DFT results

trigonal copper(I) iodide (P3m1)
functional: PBE+D3
average volume per atom: 27.3 Å³ per atom
measured: CuI (F-43m): volume 29.08 Å³/atom (diffraction)

MgBrI (P3m1)
functional: PET-OMAD-S+D3(BJ) (machine-learned potential)
average volume per atom: 27.9 Å³ per atom

orthorhombic CoWP (Pnma)
functional: DFT-PBE
average volume per atom: 12.2 Å³ per atom

orthorhombic Ru$_{3}$Pt (Imm2)
functional: MACE-MPA-0 (machine-learned potential)
average volume per atom: 14.2 Å³ per atom

Mg3Al (P63/mmc)
functional: revPBE+D3(BJ)
average volume per atom: 19.4 Å³ per atom

low cristobalite (silica)
functional: rigid-ion Morse (force field)
average volume per atom: 13.3 Å³ per atom
measured: volume 14.27 Å³/atom (diffraction)

trigonal BaGa$_{3}$Sn$_{2}$ (P$\bar{3}$m1)
functional: SevenNet-0 (machine-learned potential)
average volume per atom: 26.9 Å³ per atom

monoclinic ordered In$_{0.5}$Ga$_{0.25}$Al$_{0.25}$P (Pm)
functional: GFN1-xTB (tight binding)
average volume per atom: 23.9 Å³ per atom

monoclinic ordered HgAl$_{1.5}$In$_{0.5}$Se$_{4}$ (C2)
functional: PW91
average volume per atom: 27.7 Å³ per atom

Ge2SeTe (P21/m)
functional: rev-vdW-DF2
average volume per atom: 25.6 Å³ per atom

beta-AlCo
functional: DFT-PBEsol
average volume per atom: 11.2 Å³ per atom

rhombohedral YGaO$_{3}$ (R3c)
functional: DFT-PBEsol
average volume per atom: 11.2 Å³ per atom